DFT-PBEsol gives the (110) surface of thortveitite-type Cd2As2O7 in C2/m (5.5 Å film) (remark: doubtful: the cell's symmetry or starting geometry may have kept it from a lower structure) an EA of 5.43 eV.

SevenNet-0 (machine-learned potential) predicts that ZrHf3O8 in #71 (remark: without LO-TO splitting) has a top zone-centre optical mode of 734 cm^-1.

DFT-r2SCAN gives the point defect Mn_{Ag} in zinc-blende AgI (substituted fraction x = 1/16) (remark: doubtful: the moment doesn't fit the electron count, so bands are partly filled on this k-mesh) a net μ_spin per cell of 4.25 Bohr magnetons and a largest on-site spin moment of 3.998 Bohr magnetons.

In the lab, bulk SiO2 (quartz, P3121) shows a band gap of 9.0 eV (approximate). PBE+D3(BJ) predicts that the (0001) surface of quartz (SiO2) in #154 (5.5 Å slab) has a calculated band gap of 3.91 eV.

PBE+D3(BJ) predicts that a nanosheet of GaS in #166 (layer number N = 1) has a formation energy from the elements of -0.67 eV/atom.

DFT-HSE06 gives the (11-20) surface of LaYO3 in P-3m1 (3.8 Å film) an EA of 1.24 eV.

PBE+D3 predicts that a (010)-oriented ZnLi2GeO4 surface in #12 (5.8 Å slab) (remark: doubtful: it includes the strain energy of another functional's geometry) has an E_surf of 1.61 J/m2.

DFT-PBE predicts that Ta substituting for Nb in TiNbN2 in Pmm2 (1 in 8) has a DOS near E_F (about ±0.4 eV) of 0.574 states/eV per atom.

DFT-r2SCAN gives the (001) surface of RuIn3 in P42/mnm (3.6 Å film) an average nearest-neighbor distance ⟨d_NN⟩ of 2.695 Å, a geometric slab thickness excluding atomic radii of 3.785 Å and a closest atom–atom distance of 2.347 Å.

DFT-PBE predicts that Ge3Si3SeN7 in #146 (short dopant–dopant distance) (remark: doubtful: it includes the strain energy of another functional's geometry) has a defect pairing energy (negative when pairing is favourable) of -2.688 eV.

MACE-MPA-0 (machine-learned potential) predicts that La2NiS4 in I4/mmm has a bulk modulus K of 77 GPa.

DFT-r2SCAN predicts that the point defect Hg_{Mg}^0 (8-fold site) in Hg3Mg5 in #193 (32-atom cell, Mg-rich growth conditions) has a ΔE_f of 1.13 eV.

As measured, Pd (fcc, Fm-3m) has a mean surface energy of 2.1 J/m². DFT-r2SCAN predicts that the (001) surface of Pd in Fm-3m (9.8 Å film) has an E_surf of 1.73 J/m2.

r2SCAN+rVV10 gives the point defect Li_{i}^0 in Nb2AsP in #9 (supercell size: 32 atoms, reference: pure elements) (remark: doubtful: it includes the strain energy of another functional's geometry) a ΔE_f of 0.84 eV.

PET-OMAD-S (machine-learned potential) predicts that a sheet of Hf4P2SeS3Cl2 has an alloy formation energy referenced to the corresponding Hf2PS2Cl and Hf2PSe2Cl sheets of 3.854 meV/atom.

DFT-PBEsol predicts that the point defect As_{P}^0 (next to 3 Al and 1 Ga) in AlGa2PAs2 in #6 (24-atom supercell) has an average displacement of first-nearest-neighbor atoms away from the defect site of 0.055 Å and a largest displacement magnitude among host-lattice atoms of 0.064 Å.

PBE+D3(BJ) predicts that the point defect I_{Se} (site 2 of 2) in VTi2S4Se2 in #156 (substituted fraction x = 1/8) has a lattice parameter along the a axis of 3.374 Å, a length of lattice vector c of 17.13 Å, a mean distance between the dopant and its 3 nearest neighbours of 2.769 Å and a ΔV/V (per-atom volumes) of 2.737 %.

DFT-PBEsol predicts that PdK2Br4 in #123 has a m_e* of 0.74 m_e.

DFT-PBE gives a (100)-oriented PdPtTi2Si2 surface in #31 (7.6 Å slab) a workfunction of 4.49 eV.

Experimentally, GaTe (C2/m) has a band gap of 1.67 eV (nanostructure, 4 layers, room-temperature photoluminescence peak). HSE06@PBE predicts that a sheet of GaTe in R3m (3 layers) has a calculated band gap of 1.08 eV.

DFT-PBEsol predicts that the point defect Vac_{Ge}^0 (site 2 of 6) in Ge3C in #156 (32-atom supercell) has a DOS near E_F (about ±0.4 eV) of 0.167 states/eV per atom.

DFT (LDA) predicts that a (100)-oriented NiCoFe surface in #107 (6.2 Å slab) has a net magnetic moment μ of 1.72 μB per atom.

DFT-PBE gives a (001)-oriented VTiSi4 surface in #13 (8.1 Å slab) a DOS near E_F (about ±0.2 eV) of 0.639 states/eV per atom.

DFT (LDA) gives a (100)-oriented tetragonal HfO2 surface (7.0 Å slab) an E_vac − E_VBM of 6.02 eV.

DFT-PBE gives SnZnMgO4 in #74 an aggregate shear-wave velocity V_S of 3.208 km/s and a Debye temperature from elastic wave velocities of 470.0 K.

r2SCAN+rVV10 gives Cd3ZnMg2SSe5 in #156 a formation energy from the elements of -0.98 eV/atom.

Experiment gives FeCl2 (R-3m) a volume of 21.91 Å³/atom (diffraction). rev-vdW-DF2 predicts that FeCl2 in R-3m has a mean atomic volume of 20.3 Å3/atom.

DFT-PBEsol gives O substituting for N in ZrN in P-3m1 (1 in 18) a substitution energy of -1.61 eV.

r2SCAN+rVV10 predicts that CsTlSnCl6 in F-43m has a mean atomic volume of 28.4 Å3/atom.

MACE-MPA-0 (machine-learned potential) gives the (100) surface of VWSi4 in C2/m (15.7 Å film) an E_surf of 1.84 J/m2.

DFT-PBEsol predicts that the point defect Au_{Zn} in ZnCdS2 in #160 (substituted fraction x = 1/7) (remark: doubtful: the moment doesn't fit the electron count, so bands are partly filled on this k-mesh) has a net μ_spin per cell of 0.822 Bohr magnetons and a largest on-site spin moment of 0.198 Bohr magnetons.

DFT-PBEsol gives Al5Cu in #164 a lattice parameter along the a axis of 2.809 Å and a length of lattice vector c of 26.86 Å.